Calculated properties

Q: What does HSEsol give for Ca3SiO in Imma?
A: The theoretical minimum vertical band gap is 0.554 eV.
In the lab, it shows a band gap of 0.87 eV (powder, diffuse reflectance).

Q: What does HSE06 give for B7As3Sb4 in R3 (-3.6% biaxial strain in the (0001) plane)?
A: The theoretical minimum vertical band gap is 2.304 eV, the hole effective mass m$_h$* harmonically averaged over directions is 0.240 m0 and the average in-plane stress (σ$_{xx}$ + σ$_{yy}$)/2 (tensile > 0) is -13.57 GPa.

Task: estimate the SCAN result for 2H-BaNiO3 in P63/mmc (+2% biaxial strain in the (11-20) plane).
Answer: theoretical minimum vertical band gap 2.054 eV

Q: What does PBEsol give for CdLaPTe in R-3m, no. 166?
A: The theoretical minimum vertical band gap is 0.385 eV.

Task: estimate the HSE06+D3(BJ) result for C$_4$H$_{12}$Ge in Pnma, no. 62 (keeping the C$_4$H$_{12}$Si lattice).
Answer: theoretical minimum vertical band gap 6.915 eV and hole effective mass m$_h$* harmonically averaged over directions 2.194 m0

Task: estimate the DD-RSH-CAM result for pyrochlore Pb2Ta2O7 in Fd-3m.
Answer: theoretical minimum vertical band gap 2.809 eV

Q: What does HSE06 give for In2AlBN4 in Amm2?
A: The theoretical minimum vertical band gap is 1.667 eV and the median energy of optical transitions is 7.423 eV.

Task: estimate the DD-r²SCANH result for SnSr$_2$Br$_8$ in C2/m, no. 12.
Answer: theoretical minimum vertical band gap 2.851 eV and median energy of optical transitions 9.245 eV

Q: What does HSE12s give for C$_9$H$_6$FNO$_3$Se in P-1, no. 2 (keeping the C$_9$H$_6$FNO$_3$S lattice)?
A: The theoretical minimum vertical band gap is 3.898 eV.

Q: What does HSE06+D3(BJ) give for AgAuCl4 in C2/m (on the lattice of AgAuBr4)?
A: The theoretical minimum vertical band gap is 2.305 eV and the median energy of optical transitions is 8.080 eV.

Task: estimate the r2SCAN result for TiCuTlS$_3$ in P2$_1$/m, no. 11.
Answer: theoretical minimum vertical band gap 0.434 eV

Task: estimate the evGW0@r²SCAN result for CH$_4$N$_2$Se in P4/nmm, no. 129 (under 0.5 GPa).
Answer: theoretical minimum vertical band gap 6.766 eV

Q: What does r2SCAN give for Ga$_3$InP$_4$ in P-4m2, no. 115 (keeping the InAl$_3$P$_4$ lattice)?
A: The theoretical minimum vertical band gap is 1.734 eV.

Task: estimate the M08-HX result for C$_4$H$_7$BrINS$_2$ in Cc, no. 9 (under uniaxial strain of -3% in the [100] direction).
Answer: theoretical minimum vertical band gap 5.974 eV

Q: What does PBEsol give for AlK$_3$F$_6$ in Fm-3m, no. 225 ((001) biaxial strain, ε$_∥$ = +2%, ε$_⊥$ = 0)?
A: The theoretical minimum vertical band gap is 6.232 eV.

Q: What does DD-r²SCANH give for C$_{12}$H$_{14}$N$_4$O$_6$Hg in P-1, no. 2 (keeping the C$_{12}$H$_{14}$N$_4$O$_6$Zn lattice)?
A: The theoretical minimum vertical band gap is 5.505 eV.

Task: estimate the LDA result for CuCNSe in P6$_3$mc, no. 186 (keeping the CuCNS lattice).
Answer: theoretical minimum vertical band gap 1.845 eV

Q: What does LAK give for RaAg2SiS4 in I222 (+1.2% shear strain between [010] and [001])?
A: The theoretical minimum vertical band gap is 2.294 eV.

Q: What does HSE06 give for Ga$_7$NP$_6$ in R3m, no. 160?
A: The theoretical minimum vertical band gap is 0.500 eV.

Task: estimate the HSE06 result for Nb$_2$SrBa$_3$O$_9$ in P-3m1, no. 164.
Answer: theoretical minimum vertical band gap 4.510 eV

Task: estimate the r2SCAN result for BiCs$_4$AsO$_5$ in Cm, no. 8.
Answer: theoretical minimum vertical band gap 2.975 eV

Q: What does LDA give for NbPb$_2$BiO$_6$ in Amm2, no. 38?
A: The theoretical minimum vertical band gap is 1.681 eV.

Task: estimate the r²SCANh result for AlScMgTe$_4$ in I-4, no. 82 (under uniaxial strain of -0.5% in the [110] direction).
Answer: theoretical minimum vertical band gap 2.551 eV

Task: estimate the HSE06+D3 result for C$_6$H$_8$N$_8$O$_8$ in C2/m, no. 12 (under 6 GPa).
Answer: theoretical minimum vertical band gap 1.844 eV and hole effective mass m$_h$* harmonically averaged over directions 0.908 m0

Task: estimate the LDA result for Bi$_2$Sb$_2$STe$_5$ in P2/m, no. 10 (remark: doubtful: the gap is so narrow that the bands may be crossed or inverted).
Answer: theoretical minimum vertical band gap 0.058 eV

Task: estimate the PBEsol result for Sc$_3$InN$_4$ in R3m, no. 160 ((0001) biaxial strain, ε$_∥$ = +3.6%, ε$_⊥$ = 0).
Answer: theoretical minimum vertical band gap 1.620 eV

Task: estimate the HSE06 result for CrCu$_2$Se$_4$ in I-42m, no. 121 (under uniaxial strain of -1% in the [001] direction).
Answer: theoretical minimum vertical band gap 1.062 eV

Task: estimate the PBEsol result for SnS in P2$_1$/m, no. 11.
Answer: theoretical minimum vertical band gap 0.757 eV
As measured, SnS (orthorhombic, Pnma) has a smallest direct gap of 1.3 eV (bulk).

Q: What does HSE06 give for NiRuTi$_2$As$_2$ in I-42d, no. 122?
A: The theoretical minimum vertical band gap is 1.071 eV.

Q: What does M08-SO give for MgCd$_2$Se$_3$ in Immm, no. 71 (keeping the Ca$_2$MgSe$_3$ lattice)?
A: The theoretical minimum vertical band gap is 2.927 eV.

Q: What does HSE06 give for Al$_2$In$_4$P$_5$As in P3m1, no. 156 (keeping the In$_4$Ga$_2$P$_5$As lattice)?
A: The theoretical minimum vertical band gap is 1.546 eV.

Task: estimate the GW (G0W0 from r²SCAN) result for MoLi$_2$Te$_4$ in I-42m, no. 121 (under 1 GPa).
Answer: theoretical minimum vertical band gap 1.422 eV